Calculated properties

## InCu$_{4}$Lu in F$\bar{4}$3m
SevenNet-0 (machine-learned potential) results
remark: without LO-TO splitting
highest zone-center phonon: 268 cm⁻¹

## Nb$_{2}$TiBaO$_{8}$ in P$\bar{3}$m1
DFT-r2SCAN results
remark: without LO-TO splitting
highest zone-center phonon: 961 cm⁻¹

## CsZn4P3 in P4/mmm, -1.2% uniaxial strain along [001]
PBEsol+D3(BJ) results
theoretical band gap: 0.00 eV

## Zn$_{4}$BeSeTe$_{4}$ in Imm2, ε$_{biax}$ = +0.5% in the (100) plane
DFT-PBEsol results
remark: without LO-TO splitting
highest zone-center phonon: 465 cm⁻¹

## AlTlPAs in Cm
PET-OMat-S (machine-learned potential) results
bulk modulus: 56 GPa

## Ir$_{4}$YCa in F$\bar{4}$3m
N12-SX results
theoretical band gap: 0.00 eV

## Zn$_{4}$SSe$_{3}$ in P3m1, ε$_{biax}$ = -1% in the (0001) plane
RS-DDH results
theoretical smallest direct gap: 2.660 eV

## GeSiO$_{4}$ in I4$_{1}$md, -1% uniaxial strain parallel to [110]
DFT-r2SCAN results
mean transverse strain: 0.301 %

## Al$_{5}$WTi$_{2}$ in Pmm2
DFT-r2SCAN results
electron-phonon coupling constant λ: 0.496
electrons' mean free path at 300 K: 5.006 nm

## L12-ordered CuAu$_{3}$
LDA (VWN) results
remark: doubtful
density of states within about 0.2 eV of the Fermi level: 0.331 states/eV per atom

## VNiF$_{6}$ in R$\bar{3}$
PBEsol+SOC results
remark: not the ground state
density of states within about 0.2 eV of the Fermi level: 0.997 states/eV per atom
largest spin moment on one atom: 1.624 μB
largest orbital moment on one atom, in size: 0.161 μB

## Al$_{6}$P$_{3}$SbAs$_{2}$ in Cm
DFT-PBEsol results
longitudinal speed of sound in a polycrystal: 6.234 km/s
transverse speed of sound in a polycrystal: 3.447 km/s
elastic Debye temperature: 404.9 K

## In$_{3}$Al$_{2}$P$_{2}$Bi$_{3}$ in R3m
GAM results
formation energy: 0.34 eV per atom

## MgZr$_{3}$ in Pmmm
optB86b-vdW results
formation energy: 0.03 eV per atom

## In2Al5As4Bi3 in R3m, +1.6% uniaxial strain along [1-100]
DFT-r2SCAN results
lattice constant a: 4.343 Å
lattice constant c: 74.01 Å
density: 5.380 g/cm³
mean distance to the nearest neighbour: 2.567 Å
shortest distance from Al to its first shell of neighbours: 2.461 Å
longest distance from Al to its first shell of neighbours: 2.733 Å

## β-PbO$_{2}$ in P4$_{2}$/mnm, ε$_{biax}$ = +0.5% in the (110) plane
DFT-r2SCAN results
volume: 14.2 Å³ per atom
measured: unstrained PbO2 (P42/mnm): volume 13.88 Å³/atom (diffraction)